First-principles data

MACE-MPA-0 (machine-learned potential) run on ZnRhY₂ [P4/mmm], biaxially strained by +1.5% in the (001) plane finished: elastic strain energy = 4.077 meV per atom, average in-plane stress (tensile positive) = 2.047 GPa
DFT-PBE run on GaInScN₃ [Cm] finished: conduction-band effective mass = 0.20 m0
DFT (LDA) run on NiCl2 [P-3m1] finished: total magnetic moment per atom = 0.67 μ_B/atom
DFT-PBE run on cubic TiPbO₃, at a pressure of 12 GPa finished: cell volume per atom = 11.8 Å³ per atom [experiment: TiPbO3 (P4mm) at ambient pressure: volume 12.68 Å³/atom (298 K, diffraction)]